{"compound": "Ru6In5Sn", "space_group": "Cmmm", "system": "biaxial ε_∥ = -1%, (001) plane", "method": "DFT-PBEsol", "D(E) averaged from about 0.4 eV below to about 0.4 eV above E_F [states/eV per atom]": 0.959, "elastic strain energy [meV per atom]": 2.590, "direction-averaged in-plane stress σ_ip (positive for tension) [GPa]": -2.526}
{"compound": "YSi2", "space_group": "P6/mmm", "system": "+2.25% shear strain between [1-100] and [11-20]", "method": "rSCAN", "D(E) averaged from about 0.2 eV below to about 0.2 eV above E_F [states/eV per atom]": 0.543, "⟨v_F⟩ [10⁵ m/s]": 7.383}
{"compound": "Ti3NbSi2", "space_group": "Cmcm", "method": "DFT-r2SCAN", "formation enthalpy [eV atom⁻¹]": -0.72}
{"compound": "layered LiCrO2", "method": "DFT-PBEsol", "remark": "not the ground state", "volume per atom [Å3/atom]": 8.7, "measured": "volume 8.76 Å³/atom (diffraction)"}
{"compound": "CrGaBr2F", "space_group": "P4/mmm", "system": "spins alternating (110) planes", "method": "DFT-PBEsol", "D(E) averaged from about 0.4 eV below to about 0.4 eV above E_F [states/eV per atom]": 0.356, "maximum site-projected spin moment [μ_B]": 3.470, "total energy with respect to the ferromagnetically initialized calculation [meV per Cr atom]": 183.6}
{"compound": "SrCaAu2Pb2", "space_group": "P-3m1", "method": "DFT-HSE06", "D(E) averaged from about 0.2 eV below to about 0.2 eV above E_F [states/eV per atom]": 0.239}
{"compound": "Ba2Nb3O8", "space_group": "C2/m", "system": "in the Ba2Ir3O8 lattice", "method": "DFT-r2SCAN", "D(E) averaged from about 0.4 eV below to about 0.4 eV above E_F [states/eV per atom]": 0.372}
{"compound": "BaCa2Sn", "space_group": "Cmcm", "method": "MACE-MPA-0 (machine-learned potential)", "remark": "doubtful: it relaxed to a cell whose proportions differ from the given one's by over 8%", "volume per atom [Å3/atom]": 40.0}
{"compound": "Lu4Pd5In", "space_group": "P4/mmm", "method": "DFT-HSE06", "calculated bandgap energy [eV]": 0.00}
{"compound": "FeCo2Ni", "space_group": "P2/m", "method": "SCAN+rVV10", "volume per atom [Å3/atom]": 10.8}
{"compound": "C22H10Cl4N2", "space_group": "P-1", "system": "pressure: 4 GPa", "method": "HSE06+D3(BJ)", "effective mass of electrons [mₑ]": 1.17}
{"compound": "Al4As3Sb", "space_group": "R3m", "method": "DFT-PBEsol", "formation enthalpy [eV atom⁻¹]": -0.32}
{"compound": "Ga6PAs5", "space_group": "Cm", "system": "biaxial ε_∥ = -3%, (010) plane", "method": "DFT-r2SCAN", "volume per atom [Å3/atom]": 21.4}
{"compound": "Cr3SiP", "space_group": "Cmcm", "method": "DFT-PBEsol", "formation enthalpy [eV atom⁻¹]": -0.08}
{"compound": "Ti2Co4GaAl", "space_group": "P4/mmm", "system": "P4/mmm ordering, 67% unlike pairs", "method": "DFT-PBEsol", "net magnetic moment μ [μB/atom]": 0.16}
{"compound": "413 MAX phase Ti4AlN3", "system": "sheared by +5.4% between the [1-100] and [11-20] axes", "method": "HISS", "elastic strain energy [meV per atom]": 17.02, "σ_shear [GPa]": 8.881}